At the PBEsol level, PdNi3 [Cmmm] (-3.6% biaxial strain in the (100) plane) shows a lattice parameter a of 5.265 angstrom, a lattice constant b of 6.843 angstrom, a cell length c of 2.480 angstrom, a ρ_calc of 10.50 g/cm^3, a mean NN distance of 2.480 angstrom and a min. Pd–1NN distance of 2.480 angstrom.
According to rVV10, ZrPtSi [F-43m] has an atomic volume of 19.6 Å3/atom. As measured, ZrPtSi (Pnma) has a volume of 16.17 Å³/atom (295 K, diffraction).
According to PBE, marcasite-type RuP2 [Pnnm] (remark: doubtful) has a hole eff. mass (directional harmonic avg.) of 0.331 m₀.
At the AM05 level, GeSc2Te4 [I-4m2] (remark: doubtful: it includes the strain energy of another functional's geometry) shows a heat of formation of -0.81 eV per atom.
According to PET-MAD-S 1.6 (machine-learned potential), CdPbAs2 [P-4m2] (at a pressure of 8 GPa) (remark: without LO-TO splitting) has a top zone-centre optical mode of 242 cm⁻¹.
At the rSCAN level, a sheet of TaMoSe3Te (remark: doubtful) shows a vacuum work function of 5.60 eV.
At the PBE level, In8As5Sb3 [Pm] (ε_biax = -1.5% in the (100) plane) shows an E_strain of 3.976 meV atom⁻¹ and a direction-averaged in-plane stress σip (positive for tension) of -1.321 GPa.
According to GW (G0W0 from PBE), zinc-blende ZnSe (ε_biax = -1.5% in the (110) plane) has a computed minimum vertical band gap of 2.377 eV. Experimentally, unstrained ZnSe (F-43m) has a band gap of 2.7 eV (bulk).
At the r²SCAN level, CSiO4 [I41md] shows a hole eff. mass (directional harmonic avg.) of 2.076 m₀.
At the r²SCAN level, tetragonal CsO2 (ε_biax = +2% in the (001) plane) shows a lowest ω_opt(Γ) (< 0 if imaginary) of 115.1 cm⁻¹.
According to TPSS, antiperovskite MnFe3N has an electronic density of states near the Fermi level (within about 0.2 eV) of 0.596 states/eV per atom, a degree of spin polarisation around EF of -43.46 % and a maximum local spin moment of 3.650 Bohr magnetons.
At the B3LYP level, ZnSnN2 [P3m1] (remark: doubtful: the k-mesh, or the interpolation on it, may be too coarse) shows a computed minimum vertical band gap of 0.458 eV.
According to PET-OMat-S (machine-learned potential), Hf2Ti2N3 [R3m] has a lowest ω_opt(Γ) (< 0 if imaginary) of 63.40 cm⁻¹.
At the LAK level, RuNbO4 [Cmmm] (at 15 GPa) shows a net spin moment of 0.17 μ_B/atom.
At the PBE+D3 level, InGaAl2O6 [Cm] shows an electron effective mass of 0.28 m₀.
According to PBEsol, NiAs-type MnSb (collinear AFM, moments changing sign from one (0001) plane to the next) has a net spin moment of 0.00 μ_B/atom. In experiments on MnSb (P63/mmc), the saturation moment per atom is 1.75 μB (0 K).
At the revPBE level, SnGe2C3 [Cc] (ordered P1 structure) shows an electron effective mass of 0.32 m₀.
According to LDA, rhombohedral BaTiO3 [R3m] has an average electronic part of the relative permittivity of 6.271 and an isotropically averaged refractive index n(λ → ∞) of 2.504. When BaTiO3 (P4mm) is measured, the refractive index is 2.4 (average). When BaTiO3 (tetragonal perovskite, P4mm) is measured, the electronic permittivity is 5.3 (single crystal, ellipsometry).
According to PET-MAD-S 1.6+D3(BJ) (machine-learned potential), α-HgS (ε_biax = -2.25% in the (10-10) plane) has an atomic volume of 23.4 Å3/atom. Measurements on unstrained HgS (P3221) find a volume of 23.55 Å³/atom (diffraction).
At the MACE-MPA-0 (machine-learned potential) level, Sc2GaN3 [P-3m1] shows an atomic volume of 10.9 Å3/atom.
According to EAM (force field), AgAl [P-6m2] (ε_biax = -1.6% in the (0001) plane) (remark: doubtful: it relaxed to a cell whose proportions differ from the given one's by over 8%) has an atomic volume of 16.5 Å3/atom. Measurements on unstrained AgAl (R-3m) find a volume of 17.18 Å³/atom (diffraction).
According to PBE, γ-Y2Si2O7 [P21/c] has a modulus of rigidity (Hill average) of 62.64 GPa, a VRH-averaged elastic modulus E of 162.2 GPa, an energy difference ΔE with respect to the P21/m phase of -7.48 meV atom⁻¹, a VRH Poisson's ratio of 0.295 and a longitudinal acoustic velocity (polycrystalline average) of 7.378 km s⁻¹. In experiments on it, the shear modulus is 61 GPa (γ, ceramic), the Young's modulus is 155 GPa (γ, ceramic) and the Poisson's ratio is 0.27 (γ, ceramic).
At the PBE level, defect chalcopyrite ZnAl2Se4 (-2% strain applied along the [001] axis) shows a lattice parameter a of 5.668 angstrom, a cell length c of 10.76 angstrom, a ρ_calc of 4.180 g/cm^3, a mean NN distance of 2.430 angstrom, a min. Al–1NN distance of 2.417 angstrom and a first-shell Al bond distance (max.) of 2.426 angstrom. Experiment gives unstrained ZnAl2Se4 (I-4) a density of 4.37 g/cm³ (direct experimental density, not x-ray). Experiment gives unstrained ZnAl2Se4 (defect chalcopyrite, I-4) a = 5.503, c = 10.9 Å (298 K).
According to PBE+D3(BJ), LuOI [P4/nmm] (ε_biax = +1% in the (001) plane) has a lattice parameter a of 3.894 angstrom, a cell length c of 9.012 angstrom, a ρ_calc of 7.727 g/cm^3, a mean NN distance of 2.589 angstrom, a min. I–1NN distance of 3.329 angstrom and a first-shell I bond distance (max.) of 4.175 angstrom. Experiment gives unstrained LuOI (P4/nmm) a = 3.858, c = 9.189 Å (293 K, diffraction).
According to PBEsol, huanzalaite (MgWO4) (ε_biax = -3% in the (010) plane) (remark: doubtful) has a hole eff. mass (directional harmonic avg.) of 1.407 m₀.
At the PBEsol level, Pd2Ni2GeSi3 [Pm] (-1% biaxial strain in the (001) plane) shows an electronic density of states near the Fermi level (within about 0.2 eV) of 0.340 states/eV per atom, an E_strain of 2.257 meV atom⁻¹ and a direction-averaged in-plane stress σip (positive for tension) of -2.538 GPa.
According to WC, GaFeO3 [R-3] has a net spin moment of 0.00 μ_B/atom. As measured, GaFeO3 (orthorhombic Pc2_1n, Pna21) has a saturation moment per atom of 0.09 μB (ceramic, 5 K, vibrating sample magnetometry).
At the LDA level, LiH [Fm-3m] shows an atomic volume of 7.5 Å3/atom. As measured, it has a volume of 8.45 Å³/atom (diffraction).
At the PBE level, CdZnS2 [F-43m] shows an E − E(P-4m2 ordering) of 14.37 meV atom⁻¹.
At the SevenNet-l3i5 (machine-learned potential) level, IrCo3Si4 [R3] shows a heat of formation of -0.61 eV per atom.
At the GFN1-xTB (tight binding) level, Pb4CdSeTe4 [R3m] (remark: without LO-TO splitting) shows a top zone-centre optical mode of 168 cm⁻¹.
According to vdW-DF-cx, ScIn2AlN4 [Cmmm] has a computed VBM–CBM gap of 0.90 eV.